First-principles data

| Compound | Symmetry | System | experiment | Theory | Remark | Result |
|---|---|---|---|---|---|---|
| tetragonal CuGeO₂ | #129 | - | - | rVV10 | - | atomic volume 13.9 Å^3/atom |
| tetragonal Sr₂GaSbO₆ | #127 | - | - | MACE-MPA-0 (machine-learned potential) | - | maximum zone-centre vibrational frequency of the computational cell 759.7 1/cm; energy relative to the ordered I4/m structure 21.15 meV/atom |
| tetragonal RbKNb₂O₆ | #123 | -1.6% strain applied along the [001] axis | - | TPSS | - | m_e* 0.39 m_e |
| orthorhombic RuNiCu₂Al₄ | #47 | - | - | PBE | - | atomic volume 13.1 Å^3/atom |
| orthorhombic InGa₃P₂As₂ | #25 | - | - | GLLB-SC | - | m_e* 0.08 m_e |
| rhombohedral Mg₂CdZn₃O₆ | #146 | - | - | PBEsol | - | atomic volume 12.4 Å^3/atom |
| rock-salt GaN | Fm-3m | -1.5% biaxial strain in the (001) plane | unstrained GaN (F-43m): highest zone-centre phonon = 552 cm⁻¹ | SevenNet-0+D3(BJ) (machine-learned potential) | without LO-TO splitting | ω_max(Γ) 271 1/cm |
| hexagonal Pt₆GeSi₂ | #174 | +3% (0001) biaxial strain | - | r2SCAN | - | (0001) out-of-plane strain -4.646 % |
| monoclinic CrTi₂ZrN₄ | #10 | - | - | PBEsol | - | a 5.178 Å; b 3.043 Å; c lattice constant 5.254 Å; crystal density 6.281 g/cm3; average nearest-neighbor distance 2.106 Å; lattice angle β of the conventional cell 109.6 deg |
| monoclinic FeNiBP | #6 | P = 4 GPa | - | PBEsol | - | distance from P to its farthest first-shell neighbor 2.334 Å; change in cell volume -1.593 % |
| NiAs-type SnCu | P63/mmc | +0.75% uniaxial strain along [0001] | unstrained SnCu (P63/mmc): volume = 19.33 Å³/atom (diffraction) | PBE | - | atomic volume 19.5 Å^3/atom |
| CoCrNiO4 | Imma | - | - | PBE+U | - | calculated band gap on the k-point mesh, which may exceed the true gap (0 if below 0.1 eV) 1.85 eV |
| orthorhombic ZrMo₃N₄ | #65 | - | - | PET-OMat-S (machine-learned potential) | - | isotropic shear modulus μ (Hill approximation) 68.45 GPa; E_VRH 190.3 GPa; Voigt-Reuss-Hill Poisson ratio ν_VRH 0.390; longitudinal wave speed c_L in a polycrystal 6.672 km/s; transverse elastic wave velocity in the polycrystal 2.829 km/s; Debye temperature Θ_D from the average sound velocity 434.0 K |
| wurtzite AlN | - | fixed GaN cell | unstrained AlN (hexagonal, P63mc): band gap = 6.28 eV (0 K) | PBE0 | - | calculated min. direct gap 5.799 eV |
| monoclinic InGaAl₂N₄ | #6 | - | - | GW (G₀W₀@PBE) | - | calculated min. direct gap 2.689 eV |
| rhombohedral MgZnTi₂O₆ | #146 | ε_biax = +1% in the (0001) plane, all other strains zero | - | PBE | - | calculated E_gap 3.22 eV |
| trigonal RbFeMo₂O₈ | #164 | +3% strain applied along the [11̄00] axis | - | LDA | - | atomic volume 15.6 Å^3/atom |
| fluorite-type Al2Cu | Fm-3m | - | Al2Cu (Al2Cu type, I4/mcm): band gap = 0 eV (a metal, no gap) | PBEsol | - | calculated E_gap 0.00 eV |
| orthorhombic Ag₂InGaS₄ | #40 | - | - | PW91 | - | E_form -0.43 eV/atom |
| Mo2S3Se | - | sheet, -0.75% uniaxial strain along a shortest lattice vector | - | r2SCAN | - | m_e* 0.47 m_e |
| Ge4N4OS | Cm | +2% uniaxial strain along [010], other dimensions held | - | LDA | doubtful | hole conductivity effective mass (directional harmonic mean) 2.140 m_e |
| rhombohedral BaAl₂ZrO₆ | #155 | - | - | r2SCAN | doubtful: it includes the strain energy of another functional's geometry | E_form -3.20 eV/atom |
| FeNi3B3 | Cc | - | - | SevenNet-l3i5 (machine-learned potential) | - | B_0 220 GPa |
| orthorhombic YGaAlN₃ | #38 | - | - | PBEsol | - | calculated E_gap 0.00 eV |
| trigonal ScGe₂SbSe₅ | #156 | - | - | rVV10 | - | calculated min. direct gap 0.671 eV |
| rhombohedral FeCO₃ | #167 | fixed CoCO₃ cell | - | LDA | - | magnetization M 0.80 μ_B/atom |
| rhombohedral BiFeO₃ | #161 | fixed BiNiO₃ cell | - | PBE | - | average nearest-neighbor distance 2.047 Å; average of the 6 shortest interatomic distances from the Fe site 1.981 Å |
| orthorhombic WZrSiGe | #25 | - | - | r2SCAN | - | density of states within about 0.2 eV of the Fermi energy 0.475 states/eV per atom |
| orthorhombic WCrO₆ | #35 | +5.4% shear, axes [010] and [001] | - | PBE | - | strain energy per atom 5.629 meV/atom; shear stress 2.437 GPa |
| orthorhombic FeMnCuNi | #47 | - | - | PBE | not the ground state | atomic volume 11.9 Å^3/atom |
| orthorhombic TiNbMo₂ | #44 | uniaxially strained by +1.6% along [100], zero transverse strain | - | PBEsol | - | density of states within about 0.2 eV of the Fermi energy 0.876 states/eV per atom; Fermi velocity averaged over the Fermi surface 4.201 10⁵ m/s; strain energy per atom 3.604 meV/atom; stress along the uniaxial loading direction (positive for tension) 5.056 GPa |
| hexagonal MoSeTe | #187 | - | - | HSE06@PBE | - | calculated E_gap 1.07 eV |